First-principles data

With r2SCAN+U, we obtain for tetragonal CoF2 in I-42d, No. 122 a mean atomic volume of 22.5 Å3/atom. Measurements on CoF2 (P42/mnm) find a volume of 11.68 Å³/atom (diffraction).
With r²SCAN, we obtain for tetragonal BaCu2S4 in P42/mnm, No. 136 a mean atomic volume of 22.0 Å3/atom.
Calculations on CsRb3S2 in Pmc21 with r2SCAN+rVV10 yield a mean atomic volume of 35.2 Å3/atom.
With r²SCAN, we obtain for triclinic SrBiVO5 in P-1, No. 2 a mean atomic volume of 15.8 Å3/atom.
Calculations on P3O2Cl2F9 in P1 with r2SCAN+D4 yield a mean atomic volume of 16.6 Å3/atom.
With r2SCAN+rVV10, we obtain for monoclinic Pb2CuO2Br in C2/m, No. 12 a mean atomic volume of 21.5 Å3/atom.
Calculations on triclinic AlMoCl6 in P-1, No. 2 with r2SCAN+rVV10 yield a mean atomic volume of 22.4 Å3/atom.
Calculations on monoclinic NH4Se2Br3 in C2, No. 5 with r²SCAN yield a mean atomic volume of 24.9 Å3/atom.
With PBE, we obtain for D022 Mn3Ge a mean atomic volume of 12.4 Å3/atom.
Calculations on monoclinic TlI7 in P21/m, No. 11 with r2SCAN+rVV10 yield a mean atomic volume of 43.3 Å3/atom.
With r²SCAN, we obtain for CoOsAl2 in Fm-3m a mean atomic volume of 12.5 Å3/atom.
Calculations on tetragonal HgBr in I4/mmm, No. 139 with r2SCAN+D4 yield a mean atomic volume of 30.7 Å3/atom. When HgBr (I4/mmm) is measured, the volume is 30.00 Å³/atom (diffraction).
With r²SCAN, we obtain for orthorhombic AgBi2CuSe4 in Imma, No. 74 a mean atomic volume of 23.7 Å3/atom.
Calculations on trigonal LiNbSe2 in P31m, No. 157 with r2SCAN+rVV10 yield a mean atomic volume of 18.7 Å3/atom.
Calculations on trigonal KLi2GdN2 in P-3m1, No. 164 with r²SCAN yield a mean atomic volume of 14.1 Å3/atom.
Calculations on rhombohedral NaRaSeF in R-3m, No. 166 with HSE06 yield a mean atomic volume of 27.8 Å3/atom.